ordered SnSSe₀.₅Te₀.₅ (P3m1), neutral Se vacancy (VSe), 24-atom cell, from the pure elements by PET-OMAD-S (machine-learned potential) (remark: doubtful: it includes the strain energy of another functional's geometry) → E_form 1.36 eV
RuRhCoAl₃(010) surface (Amm2), 8.3 Å film by DFT-LDA → work function Φ 5.02 eV
Sb2S3 (C2/m) by PET-OMAD-S+D3(BJ) (machine-learned potential) → mean atomic volume 21.8 Å³/atom [experiment: Sb2S3 (Pnma): volume = 24.25 Å³/atom (173 K, diffraction)]
ordered Mg₀.₇₅Zn₀.₂₅F₂ (Immm) by DFT (PBEsol) → Hill shear modulus 46.18 GPa, Young's modulus E in the Hill approximation 120.2 GPa, highest Γ-point phonon frequency of the simulation cell 506.4 cm⁻¹, enthalpy of mixing ΔH_mix from the P42/mnm end members MgF₂ and ZnF₂ 1.138 meV atom⁻¹, VRH Poisson's ratio 0.302, polycrystalline longitudinal sound velocity 6.717 km s⁻¹
CdZn₂S₃ (P3m1), substitutional Al on the Cd site (AlCd), 1 in 4 by r2SCAN meta-GGA → ΔE_sub 0.33 eV
tetragonal scheelite BiVO4 (I41/a), (001) surface, 8.7 Å film by DFT (PBEsol) → specific surface energy 0.46 J/m^2
ordered Mg₀.₅Cd₀.₅I₀.₅Cl₁.₅, freestanding sheet by HSE06@PBE → calculated E_g 4.42 eV
corundum-type In2O3 (R-3c), (0001) surface, 9.8 Å film by WC (remark: doubtful: it includes the strain energy of another functional's geometry) → specific surface energy 1.12 J/m^2